LuNbS6 (space group Pm, No. 6)
functional: SevenNet-l3i5+D3(BJ) (machine-learned potential)
V/N: 20 Å3/atom

yttrium oxide (space group P-421c, No. 114), (0 0 1)-oriented surface, 11.7 Å thin film
functional: SCAN
CBM depth below vacuum: 1.4 eV
measured: Y2O3 (Ia-3): electron affinity 1.84 eV

2H-tungsten ditelluride, atomically thin sheet, 1-layer-thick film
functional: RPBE
ionization energy: 4.5 eV

molybdenum diselenide, P_Se center in a sheet, dopant: P, 7.14%
functional: DFT-PBE
remark: doubtful
net spin magnetization integrated over the cell: 1 μ_B
largest single-site spin moment (m_max): 0.450 μ_B

Ge5Si3 (space group P3m1), neutral Ge vacancy (site 4 of 5), 32-atom cell, Ge-rich
functional: rev-vdW-DF2
remark: doubtful: it includes the strain energy of another functional's geometry
defect formation energy: 1.8 eV

Al9BaFe2 (space group P6/mmm, No. 191), Ga_Fe center, 1/4 substitution
functional: DFT-PBE
mean density of states in a window of roughly ±0.4 eV centred on E_F: 0.302 states/eV per atom

A15 SnZr3 (space group Pm-3n, No. 223)
functional: revTPSS
mean density of states in a window of roughly ±0.4 eV centred on E_F: 1.293 states/eV per atom

F4InTi (space group P-43m, No. 215), Hg_In center, 1/4 substitution
functional: DFT-PBEsol
a-axis length: 5.211 Å
per-atom volume change ΔV/V_0: 7.618 %

gallium bismuthide, (110) slab, thickness ≈ 13 Å, Sb substituted for the outermost Bi
functional: DFT-PBEsol
mean nearest-neighbor separation: 2.699 Å
thickness excluding van der Waals radii: 11.56 Å
distance from a substituted site to the nearest host atom in the film: 2.663 Å

zinc selenide (space group I-4m2, No. 119), Bi_Se center, 1-in-16 doping, with -1% equibiaxial strain parallel to (001)
functional: DFT-PBE
substitution energy E_sub: 3.0 eV

AlCNb2 (space group R-3m, No. 166)
functional: DFT-PBE
mean density of states in a window of roughly ±0.4 eV centred on E_F: 0.547 states/eV per atom

C2NbTa (space group C2/m, No. 12), (0 1 0)-oriented surface, 4.7 Å thin film
functional: PET-OMat-S (machine-learned potential)
surface energy σ: 3.0 J/m2

α-molybdenum disilicide
functional: PET-OMAD-S (machine-learned potential)
V/N: 13 Å3/atom
measured: volume 13.42 Å³/atom (diffraction)

Co3Ge2SiTi3 (space group P3, No. 143)
functional: DFT-PBEsol
mean density of states in a window of roughly ±0.4 eV centred on E_F: 0.745 states/eV per atom

Li2ZrWO6 (space group R3), Nb substituting for W, 1 in 4
functional: DFT-PBEsol
net spin magnetization integrated over the cell: 1 μ_B
largest single-site spin moment (m_max): 0.159 μ_B

Cd4Se3Te (space group Cm, No. 8)
functional: DFT-PBEsol
a-axis length: 16.18 Å
b-axis lattice constant: 4.382 Å
cell length c: 7.575 Å

Al5GaN6 (space group P31m, No. 157), Cd_Al center (site 2 of 2), dopant: Cd, 6.67%
functional: PBE+D3
largest single-site spin moment (m_max): 0.141 μ_B

Li (space group Fm-3m)
functional: PET-OMat-S (machine-learned potential)
V/N: 20 Å3/atom
measured: volume 21.35 Å³/atom (diffraction)

AlGaN2 (space group P3m1, No. 156), (11-20)-oriented surface, 6.3 Å thin film
functional: HSE06@PBE
ionization energy: 6.7 eV

CdN2Zr (space group R-3m, No. 166)
functional: DFT-PBEsol
softest optical mode frequency at q = 0 (negative if unstable): 72.47 1/cm

CaMgS2 (space group R-3m, No. 166), (11-20)-oriented surface, 7.7 Å thin film
functional: DFT-PBEsol
CBM depth below vacuum: 2.5 eV

CdInAlO4 (space group Imma)
functional: SevenNet-0 (machine-learned potential)
incompressibility: 144 GPa

AsIn3Sb2 (space group Imm2, No. 44), (1 0 0)-oriented surface, 4.6 Å thin film
functional: DFT-PBE
ionization energy: 4.9 eV

VTaC2 (space group P4/mmm), (110) surface, 4.4 Å film
functional: DFT-PBE
surface energy σ: 1.5 J/m2

rock-salt ZnO (space group Fm-3m), (001) surface, 12.8 Å film
functional: DFT-PBEsol
mean nearest-neighbor separation: 2.125 Å
film thickness t from the outermost nuclear positions: 10.72 Å
separation of the closest pair of atoms: 2.106 Å

LaY (space group P63/mmc, No. 194), (10-10)-oriented surface, 12.7 Å thin film
functional: PET-OMAD-S (machine-learned potential)
surface energy σ: 0.6 J/m2

SSeSn (space group Imma, No. 74), (1 1 0)-oriented surface, 5.3 Å thin film
functional: PBE+D3(BJ)
CBM depth below vacuum: 4.6 eV

PtCu3 (space group Pmmm), (110) surface, 4.3 Å film
functional: MEAM (force field)
surface energy σ: 1.4 J/m2

B27 iron monoboride, (0 1 0)-oriented surface, 4.4 Å thin film
functional: DFT-PBE
mean nearest-neighbor separation: 1.930 Å
film thickness t from the outermost nuclear positions: 2.889 Å
separation of the closest pair of atoms: 1.781 Å

MoSi8W3 (space group Immm, No. 71)
functional: PET-MAD-S 1.6 (machine-learned potential)
softest optical mode frequency at q = 0 (negative if unstable): 167.5 1/cm

In4SSe2Te (space group Cm, No. 8), atomically thin sheet, 2L
functional: HSE06@PBE
calculated E_gap: 1.5 eV

BiSbSc2Se4Te2 (space group Cm, No. 8), atomically thin sheet, 2L
functional: PBE+D3(BJ)
cleaving energy: 0.7 J/m2